Computed values

With GFN1-xTB (tight binding), we obtain for Ag₄FCl₃ (space group P4/mmm, tetragonal) (-0.5% equibiaxial strain in (110)) an electron effective mass of 0.88 m_0.
Calculations on matlockite-type BaFCl with PBE yield an electron effective mass of 0.57 m_0.
With GLLB-SC, we obtain for GaN (+1% equibiaxial strain in (0001)) an electron effective mass of 0.19 m_0. When unstrained GaN (wurtzite, P63mc) is measured, the electron mass is 0.2 m_e (at band edge).
Calculations on VInO₄ (space group I4₁/a, tetragonal) (with the lattice vectors of YVO₄) with PBE+U yield an electron effective mass of 1.10 m_0.
Calculations on SnIn₂O₅ (space group Pnma, orthorhombic) with PBE yield an electron effective mass of 0.20 m_0.
Calculations on GeSc₂TiO₆ (space group R3, rhombohedral) with LDA (remark: doubtful) yield an electron effective mass of 2.41 m_0.
Calculations on Sc7AlN8 (space group Fmm2) with r²SCAN yield an electron effective mass of 0.46 m_0.
With r²SCAN, we obtain for Cd₂CaAs₂ (space group P3̄m1, trigonal) an electron effective mass of 0.08 m_0.
Calculations on Cd₂SeSO₈ (space group Amm2, orthorhombic) (-1.6% equibiaxial strain in (001)) with PBE yield an electron effective mass of 0.41 m_0.
With PBE+U, we obtain for ZnCa₃F₈ (space group Cmmm, orthorhombic) ((100) in-plane biaxial strain of -3.6%, no out-of-plane cell relaxation) an electron effective mass of 0.59 m_0.
Calculations on LaY2GaO6 (space group P3m1) with PBEsol yield an electron effective mass of 0.64 m_0.
Calculations on beta-BiI (space group C2/m) (+2.4% biaxial strain in the (100) plane) with r2SCAN+D3(BJ) yield an electron effective mass of 0.19 m_0. As measured, BiI (C2/m) has an electron mass of 0.15 m_e (2.6e+18 carriers per cm³, in the basal plane, Shubnikov-de Haas cyclotron mass).
Calculations on Cs3SbAsBr9 (space group P3m1) with PBE+D3(BJ) yield an electron effective mass of 0.35 m_0.
With r2SCAN+rVV10, we obtain for TiZr₂Hf₂O₁₀ (space group R3̄m, rhombohedral) an electron effective mass of 3.42 m_0.
With PBE, we obtain for Y3AlO6 (space group Cm) an electron effective mass of 0.48 m_0.
Calculations on ordered CdS₀.₅Se₀.₅ (space group Cm, monoclinic) (shear strain of +4.5% between the [100] and [010] directions) with PBE yield an electron effective mass of 0.08 m_0.
With TPSS, we obtain for marcasite-type RuP₂ (space group Pnnm, orthorhombic) (uniaxial strain ∥ [100]: +3%, transverse dimensions constant) an electron effective mass of 0.64 m_0.
With TPSS, we obtain for a 2D sheet of GeSb₂Se₂Te₂ (ε_biax = -0.75% in plane) (remark: doubtful) an electron effective mass of 0.32 m_0.
With LDA, we obtain for CdMnSe2 (space group Cm) (+1.6% biaxial strain in the (010) plane, other dimensions held) an electron effective mass of 0.14 m_0.
With PBEsol, we obtain for Ba3Bi2O6 (space group I4/mmm) an electron effective mass of 0.60 m_0.
With PBE, we obtain for wurtzite Si₀.₅Ge₀.₅ (remark: doubtful) an electron effective mass of 0.13 m_0.
Calculations on HfGeO4 (space group Cmmm) (+2% biaxial strain in the (001) plane, other dimensions held) with LDA yield an electron effective mass of 0.34 m_0.
With r²SCAN, we obtain for Sr2TiSnO6 (space group Fm-3m) (remark: doubtful) an electron effective mass of 3.28 m_0.
Calculations on Hf₂ZrBa₃O₉ (space group P4/mmm, tetragonal) (+0.5% equibiaxial strain in (001)) with PBE yield an electron effective mass of 0.50 m_0.
Calculations on ordered Ge₀.₂Si₀.₈C (space group P3m1, trigonal) with PBEsol yield an electron effective mass of 0.33 m_0.
Calculations on ordered In₀.₂₅Ga₀.₇₅S (space group P3m1, trigonal) (-1% equibiaxial strain in (0001)) with r2SCAN+D3(BJ) yield an electron effective mass of 0.59 m_0.
With r²SCAN, we obtain for ordered Sn₀.₂₅Ge₀.₇₅Te (space group Cm, monoclinic) (-1% equibiaxial strain in (001)) an electron effective mass of 0.20 m_0.
Calculations on ZrAl₂SrO₆ (space group R32, rhombohedral) with revTPSS yield an electron effective mass of 1.61 m_0.
Calculations on In₂CdTe₄ (space group I4̄, tetragonal) (with the lattice vectors of CdGa₂Te₄) with LDA yield an electron effective mass of 0.09 m_0. Experiment gives unstrained In2CdTe4 (I-4) an electron mass of 0.15 m_e (approximate, thermoelectric power).
Calculations on rutile SnO2 (space group P42/mnm) with GLLB-SC yield an electron effective mass of 0.23 m_0. In the lab, it shows an electron mass of 0.3 m_e (density-of-states).
Calculations on Zr₃GeO₈ (space group Cmmm, orthorhombic) with PBEsol yield an electron effective mass of 0.69 m_0.
With PBEsol, we obtain for Ca₆N₂PAs (space group P4/mmm, tetragonal) an electron effective mass of 0.25 m_0.